Simulation summary

Crystal  Symmetry  Case  measured  Functional  Remark  Result
orthorhombic SrWO4  Cmc21  -  -  r²SCAN  -  total magnetic moment per atom 0.00 μB/atom
rhombohedral TlB4O6  R-3  -  -  r²SCAN  -  shear modulus G 24 GPa; Young's modulus E 62 GPa
hexagonal K2Hg  P63/mmc  (11-22) slab  -  r²SCAN+rVV10  -  electron work function 2.21 eV
triclinic Cu2Ti5O12  P-1  -  -  r²SCAN+U+rVV10  -  E_f -2.73 eV per atom
cubic In7AlAs8  P213  -  -  r²SCAN+rVV10  -  theoretical density 5.43 g/cc; energy above the lowest-energy combination of other phases 3 meV atom⁻¹; cohesion energy 3.31 eV per atom
monoclinic MnAlSi  C2/c  -  -  r²SCAN  -  bulk modulus K 192 GPa
triclinic MgHg2Cd8TcS12  P1  -  -  HSEsol  -  total magnetic moment per atom 0.00 μB/atom
LiCaAlN2  Pmc21  (010) surface  -  r²SCAN  -  valence band maximum below the vacuum level 2.70 eV
triclinic Rb2CaZn2Si2H10  P-1  -  -  DD-RSH-CAM with spin-orbit coupling  -  calculated bandgap difference (lowest direct − fundamental, DD-RSH-CAM) 0.09 eV
SnV2I6  P-31m  -  -  r²SCAN+rVV10  the magnetic order is undecided  total magnetic moment per atom 0.67 μB/atom
tetragonal ThAu2AlSi  P4/nmm  (112) slab  -  r²SCAN  on (112), nearest to Au and Th  ΔE‡_diss(NH3*, r²SCAN) 1.03 eV; NH3 dissociation TS energy (r2SCAN) -0.21 eV; r2SCAN dissociative adsorption energy of NH3 (adjacent fragments) -0.73 eV
cubic BaSnO3  -  -  shear modulus = 99.9 GPa (cubic, ceramic, 298 K, about 95% dense), Young's modulus = 244 GPa (powder, ultrasonic pulse-echo)  r²SCAN+rVV10  -  shear modulus G 106 GPa; Young's modulus E 261 GPa
tetragonal NaSr4SnSe4  I-4  -  -  r²SCANh  -  E_f -1.94 eV per atom
hexagonal BN  -  -  bulk modulus = 27.4 GPa (hexagonal layered, AA' stacking, 300 K, high-pressure powder XRD in diamond anvil cell)  r²SCAN+rVV10  -  bulk modulus K 145 GPa
tetragonal GeMoO5  P4/n  -  -  HSE  -  calculated E_gap 3.93 eV
monoclinic AgBO2  Cc  -  -  r²SCAN, averaged at 300 K, over all directions  -  mean hole effective mass m_h* 1.20 m_0